Calculated properties

[GGA-PBEsol] In3AlAs4 in Pm: cell length a = 8.465 Å, lattice constant b = 4.232 Å, cell length c = 11.94 Å
[r²SCAN] Zr5TiGa2C2 in Amm2: D_calc = 6.426 g/cm³, mean distance to the closest neighbouring atom = 2.367 Å, cell length a = 8.803 Å, lattice constant b = 3.383 Å, cell length c = 11.58 Å, average distance from Ti to its 2 nearest neighbors = 2.191 Å
[r2SCAN+D4] Au6Si in P4/mmm, tetragonal, neutral Au vacancy (site 2 of 3), 28-atom cell, Si-rich: formation enthalpy = 0.5 eV
[r²SCAN] (110) AuIn2Sc3 surface in P4/mmm, tetragonal, 9.4 Å film: work function = 3.9 eV
[LDA] CaZrAs2O8 in C2/m: electron effective mass m* = 0.80 m_e
[r²SCAN] (100) Au2BaMg5 surface in Immm, orthorhombic, 10.8 Å film: surface energy = 0.8 J m⁻²
[r2SCAN+D3(BJ)] PtS9SeSn4 in Cm, monoclinic, S-site Br (site 9 of 9), 11.1% Br: cell length a = 22.36 Å, lattice constant b = 3.694 Å, cell length c = 8.901 Å, average of the 3 shortest interatomic distances from the doping site = 2.883 Å, relative change in volume per atom = 4.846 %
[HSE06] Al, (0001) film, about 14 Å thick, with Ti for the outermost Al: calculated Eg = 0.0 eV
[r2SCAN+rVV10] CoGe2Y in Cmcm, orthorhombic: average volume per atom = 17 A^3/atom
[HSE06] HZn2BO4 in P21: calculated widest band gap in the vicinity of the Fermi level = 4.878 eV, calculated gap between the highest occupied and lowest unoccupied levels = 4.878 eV; vs observed: band gap = 5.33 eV (powder, 295 K, diffuse reflectance)
[HSE06+D3(BJ)] Hf4SSe3Te4 in Cm, monoclinic (remark: doubtful: it includes the strain energy of another functional's geometry): ΔEf = -1.3 eV/atom
[r²SCAN] (10-10) CoGeW surface in P-62m, hexagonal, 20.7 Å film: net spin moment = 0.5 μB/atom